Computed values

With PBEsol0, we obtain for Zr2SnPtS8 [C2/m] (C2/m order with 67% unlike pairs) a theoretical band gap Eg of 2.0 eV.
With DFT-LDA, we obtain for a two-dimensional crystal of Cd2AsCl a theoretical band gap Eg of 0.0 eV.
Calculations on rock-salt vanadium carbide [Fm-3m] (at a pressure of 3 GPa) with DFT-LDA yield a theoretical band gap Eg of 0.0 eV. In experiments on VC (NaCl type, Fm-3m) at ambient pressure, the band gap is 0 eV (a metal, no gap).
Calculations on La2Al3In [Pmm2] with DFT (PBEsol) yield a theoretical band gap Eg of 0.0 eV.
With HSE06@PBE, we obtain for W3MoO12 [P4] a theoretical band gap Eg of 2.1 eV.
Calculations on Janus SnSSe [P3m1] (+3.6% uniaxial strain along [11-20]) with GW (G0W0@PBE) yield a theoretical band gap Eg of 0.9 eV. Experimentally, SnSSe (alloy, P-3m1) has a band gap of 1.59 eV (nanostructure, diffuse reflectance).
Calculations on AlPO4 (aluminium phosphate) [I-4] with GW (G0W0@PBE) yield a theoretical band gap Eg of 8.9 eV. As measured, AlPO4 (phase not stated) has an optical gap of 8.1 eV.
With PBE0@PBE, we obtain for a two-dimensional crystal of Bi2STe2 a theoretical band gap Eg of 2.2 eV.
Calculations on SiC [P63/mmc] (on the lattice of GeC) with HSE06 hybrid DFT yield a theoretical band gap Eg of 1.1 eV. In experiments on unstrained SiC (4H, P63mc), the band gap is 3.25 eV (indirect).
With DFT-LDA, we obtain for geversite (platinum diantimonide) a theoretical band gap Eg of 0.0 eV. As measured, it has a band gap of 0.11 eV (pyrite).
Calculations on ZnSnO3 (zinc metastannate) [C2/m] (+2% strain applied along the [010] axis) with PBE+D3 yield a theoretical band gap Eg of 0.8 eV. When unstrained ZnSnO3 (R-3) is measured, the optical gap is 3.7 eV (at an unstated temperature, by optical absorption).
Calculations on Sn2SSe3 [P3m1] with rev-vdW-DF2 yield a theoretical band gap Eg of 0.5 eV.